Formula  Space group  System  Theory  Remark  Result  measured
IrCuAl2 intermetallic  No. 67  at 6 GPa  r²SCAN  -  d_max from Ir to its first coordination shell 3.128 angstrom; dilatation ΔV/V -2.893 %  -
Ba4CdLi3Pd4Zn4  No. 160  -  PET-OMat-S (machine-learned potential)  -  lowest zone-center optical phonon frequency (negative if imaginary) 43.52 1/cm  -
Ti2Sn intermetallic  No. 194  -1.2% biaxial strain in the (10-10) plane  r2SCAN+SOC  -  density of electronic states g(E) within roughly 0.2 eV on either side of the Fermi level 0.461 states/eV per atom; E(ε) − E(0) 4.140 meV/atom; mean biaxial stress (tension positive) -3.074 GPa  -
AlAsGaP  No. 156  +3% biaxial strain in the (0001) plane  MS2  -  electron band mass 0.11 mₑ  -
yttrium aluminum oxide Y3AlO6  No. 148  at 9 GPa  PET-MAD-S 1.6 (machine-learned potential)  -  V/N 12.4 Å^3/atom  -
Ba2Ge6MgN6O6  No. 148  -  HSE06  -  density 4.719 g cm⁻³; mean nearest-neighbor separation 1.857 angstrom; unit-cell parameter a 8.211 angstrom; c 16.54 angstrom; average Ge-site bond length (3 nearest neighbors) 1.797 angstrom  -
TaRh intermetallic  No. 51  -  GGA-PBEsol  -  K_0 261 GPa  -
iron magnesium selenide FeMgSe  No. 164  -  r2SCAN+D3(BJ)+SOC  -  net magnetization 0.91 μB per atom  -
As2CaO4  No. 139  -  SCAN  -  V/N 12.8 Å^3/atom  -
magnesium phosphide MgP2  No. 64  -  r²SCAN  -  Θ_D (elastic) 523.1 K  -
magnesium gold antimonide MgAuSb  No. 186  -  HSE03  -  density of electronic states g(E) within roughly 0.2 eV on either side of the Fermi level 0.179 states/eV per atom  -
barium platinum oxide BaPt4O8  No. 166  -  SevenNet-l3i5 (machine-learned potential)  -  lowest zone-center optical phonon frequency (negative if imaginary) 60.25 1/cm  -
YClAt2  R3m  -  r2SCAN+rVV10  -  V/N 36.2 Å^3/atom  -
beryllium magnesium sulfide BeMg3S4  No. 215  -  PET-MAD-S 1.6 (machine-learned potential)  -  K_0 67 GPa  -
Sr2YScPd4Zn4  C2/m  -  BLYP  doubtful: it includes the strain energy of another functional's geometry  ΔH_f -0.75 eV atom⁻¹  -
vanadium selenide V2Se3  No. 163  on the lattice of Cr2Se3  MS1  -  calculated band-gap energy 0.00 eV  -
Cd2HgS2Se  No. 44  -  GGA-PBEsol  -  Θ_D (elastic) 186.1 K  -
CH8N4O4Te  P-1  -1% biaxial strain in the (100) plane  rVV10  doubtful: the cell isn't fully relaxed  calculated band-gap energy 2.38 eV  -
antimony selenoiodide (SbSeI)  No. 186  -  MACE-MPA-0+D3(BJ) (machine-learned potential)  without LO-TO splitting  highest optical phonon frequency at Γ 210 1/cm  SbSeI (Pnma): highest zone-centre phonon 207 cm⁻¹ (film, Raman)
Se3Te2  No. 9  -  r2SCAN+D3(BJ)  -  calculated smallest direct gap 1.115 eV  Te0.4Se0.6 (alloy, P3121): band gap 1.25 eV (film, transmittance and reflectance)
W4NbMo5 intermetallic  No. 123  -  r²SCAN  -  density 13.57 g cm⁻³; mean nearest-neighbor separation 2.740 angstrom; unit-cell parameter a 3.175 angstrom; c 15.88 angstrom; average W-site bond length (8 nearest neighbors) 2.742 angstrom  -
SrNi2Ga2 intermetallic  No. 139  on the lattice of SrNi2Si2  r²SCAN  -  mean nearest-neighbor separation 2.507 angstrom; average Ga-site bond length (4 nearest neighbors) 2.337 angstrom  -
MnCo5Ga2  I4/mmm  -  GGA-PBEsol  -  density of electronic states g(E) within roughly 0.2 eV on either side of the Fermi level 0.808 states/eV per atom; spin polarization near E_F -37.44 %; largest on-site spin moment 2.722 μ_B  -
manganese cobalt silicide Mn5Co6Si  No. 71  -  GGA-PBEsol  -  density of electronic states g(E) within roughly 0.4 eV on either side of the Fermi level 0.678 states/eV per atom; spin polarization near E_F 74.12 %; largest on-site spin moment 2.701 μ_B  -
TiNbRh6Tl4 intermetallic  No. 65  -  PET-MAD-S 1.6 (machine-learned potential)  -  modulus of rigidity (Hill average) 36.18 GPa; polycrystalline Young's modulus (Hill) 99.65 GPa; polycrystalline Poisson's ratio ν (Hill average) 0.377; longitudinal wave velocity of the polycrystalline aggregate 3.817 km s⁻¹; polycrystalline shear wave velocity 1.694 km s⁻¹; Θ_D (elastic) 220.1 K  -
AsGa2In8PSb8  No. 21  -  r²SCAN  -  ΔH_f -0.24 eV atom⁻¹  -
CuLa2OP2  No. 12  -1% biaxial strain in the (001) plane  r²SCAN  -  V/N 19.9 Å^3/atom  -
Rh3IrAl4  P4/mmm  +1% biaxial strain in the (110) plane  r²SCAN  -  V/N 13.4 Å^3/atom  -
Rh4CoAl5 intermetallic  No. 123  -  SevenNet-0 (machine-learned potential)  -  lowest zone-center optical phonon frequency (negative if imaginary) 58.60 1/cm  -
VCu7 intermetallic  No. 225  -  GGA-PBEsol  -  elastic constant C44 83.51 GPa; largest on-site spin moment 2.040 μ_B; polycrystalline Poisson's ratio ν (Hill average) 0.359; longitudinal wave velocity of the polycrystalline aggregate 5.086 km s⁻¹; polycrystalline shear wave velocity 2.388 km s⁻¹; Θ_D (elastic) 351.5 K  -
rhenium ditelluride (ReTe2)  No. 194  -  rev-vdW-DF2  -  ΔH_f 0.21 eV atom⁻¹  -
lanthanum iron cobalt oxide La2FeCoO6  No. 148  -  HSE06  -  calculated band-gap energy 2.96 eV  -